First-principles data

According to LAK, Fe2Mo (space group P6_3/mmc) has a magnetic moment of 1.79 μB/atom. According to DFT (PBEsol), FeB (iron monoboride) (space group Pnma) (-1% axial strain in the [001] direction) has a magnetic moment of 0.55 μB/atom. When unstrained FeB (FeB type, Pnma) is measured, the saturation moment per atom is 0.56 μB (bulk magnetic measurements). At the r2SCAN meta-GGA level, Zr11VO24 (space group Pmm2) shows a magnetic moment of 0.03 μB/atom. According to DFT (PBEsol), VMnFe4 (space group P-6m2) (+3% biaxial strain parallel to (0001), zero out-of-plane strain) (remark: doubtful) has a magnetic moment of 1.24 μB/atom. At the r2SCAN meta-GGA level, CdV3O7 (space group R-3) shows a magnetic moment of 0.00 μB/atom. According to HSE06 hybrid DFT, La4PdNiO8 (space group C2/m) (under 3 GPa pressure) (remark: not the ground state) has a magnetic moment of 0.14 μB/atom. At the r2SCAN meta-GGA level, CsMnCrF6 (space group Imma) shows a magnetic moment of 0.89 μB/atom. According to DFT (PBEsol), Y3TiO6 (space group P-62m) (ε_biax = +0.75% in the (0001) plane) has a magnetic moment of 0.08 μB/atom. According to PBE+D3(BJ), MoVSSe3 (space group P3m1) (-2% biaxial strain in the (0001) plane) has a magnetic moment of 0.13 μB/atom. According to LDA (VWN), ThFe2 (space group Fd-3m) (under 12 GPa pressure) has a magnetic moment of 0.88 μB/atom. According to DFT (PBE), ordered FeSn0.25Ge1.75 (space group Amm2) (+2% biaxial strain parallel to (100), zero out-of-plane strain) has a magnetic moment of 0.42 μB/atom. At the r2SCAN meta-GGA level, CuRuCoNi (space group F-43m) shows a magnetic moment of 1.09 μB/atom. According to WC, Mn2Sb (dimanganese antimonide) (space group P4/nmm) (ferromagnetic (110) planes stacked antiferromagnetically) has a magnetic moment of 0.50 μB/atom. Experimentally, Mn2Sb (P4/nmm) has a net moment of 0.58 μB/atom (roughly, on a bulk sample). At the DFT-LDA level, MnFeSb (space group P-62m) shows a magnetic moment of 1.53 μB/atom. At the DFT (PBEsol) level, Fe2PBr (space group R-3m) (under 9 GPa pressure) shows a magnetic moment of 0.48 μB/atom. According to DFT (PBE), SrMn2O4 (space group C2/c) (+1.5% uniaxial strain along [100]) has a magnetic moment of 0.00 μB/atom. At the DFT-LDA level, Mn2PtPd5 (space group P4/mmm) shows a magnetic moment of 1.05 μB/atom. At the DFT (PBEsol) level, rock-salt nickel(II) oxide (remark: not the ground state; doubtful) shows a magnetic moment of 0.58 μB/atom. According to r2SCAN meta-GGA, L12 Ni3Au (remark: doubtful) has a magnetic moment of 0.51 μB/atom. As measured, Ni0.75Au0.25 (alloy, Fm-3m) has a saturation moment per atom of 0.32 μB (quenched solid solution, from saturation magnetisation extrapolated to 0 K). According to HSE06 hybrid DFT, rock-salt CrN (space group Fm-3m) (remark: not the ground state) has a magnetic moment of 1.49 μB/atom. According to AM05, YFeTe3 (space group Pm-3m) (remark: doubtful) has a magnetic moment of 0.57 μB/atom. At the DFT (PBEsol) level, LiFeAs (space group P4/nmm) (spins ferromagnetic) shows a magnetic moment of 0.09 μB/atom. At the optB88-vdW level, BaMn2As2 (barium manganese arsenide) (space group I4/mmm) (under 20 GPa pressure) shows a magnetic moment of 0.59 μB/atom. At the DFT (PBEsol) level, TmHg (space group Pm-3m) shows a magnetic moment of 0.63 μB/atom.